First-principles data

With PBE, we obtain for CoPtSi4 (No. 166) a volume of 14.5 A^3/atom. Calculations on GeSi4C5 (No. 82) (uniaxial strain ε = -2% along [110]) with PET-MAD-S 1.6+D3(BJ) (machine-learned potential) yield a volume of 10.4 A^3/atom. Calculations on rock-salt CsF (Fm-3m) (at 1 GPa) with r2SCAN+rVV10 yield a volume of 25.6 A^3/atom. Experimentally, CsF (Fm-3m) at ambient pressure has a volume of 27.11 Å³/atom (diffraction). With PBE, we obtain for TiTaMo4 (P2/m) (-0.75% biaxial strain in the (001) plane) a N(E) within ~0.2 eV of EF of 0.812 states/eV per atom, a strain-induced change in total energy of 1.825 meV per atom and a mean biaxial stress (tension positive) of -2.348 GPa. Calculations on Au8O3S (No. 111) (ε_biax = +0.8% in the (001) plane) with LDA yield a calculated band gap of 0.41 eV. Calculations on InAlO3 (Pm-3m) with SevenNet-0 (machine-learned potential) yield a wavenumber of the lowest-lying optical phonon at the Brillouin zone centre (negative if imaginary) of -128.4 cm-1. Calculations on AlGaP2 (No. 160) with PET-MAD-S 1.6 (machine-learned potential) yield an elastic stiffness constant C44 of 42.41 GPa. With PBEsol, we obtain for beta-Si3N4 (ε_biax = +2.25% in the (11-20) plane) a static εr of 8.3. Experimentally, unstrained Si3N4 (P63/m) has a static permittivity of 7.9 (ceramic, hot-pressed, at 10 GHz). Calculations on FePO3 (R3m) with PBEsol yield a largest on-site spin moment of 3.746 μB. Calculations on WNb (No. 65) (uniaxial strain ε = -0.75% along [010]) with optB88-vdW yield a wavenumber of the lowest-lying optical phonon at the Brillouin zone centre (negative if imaginary) of 159.1 cm-1. With PBE, we obtain for MnErAs3 (No. 57) (remark: 4f levels left out) a calculated gap between occupied and unoccupied bands at the sampled k-points (may overestimate the band gap, reported as 0 below 0.1 eV) of 0.00 eV. Calculations on GaAl4P7N12 (No. 156) with PET-OMat-S (machine-learned potential) yield a heat of formation of -0.06 eV/atom.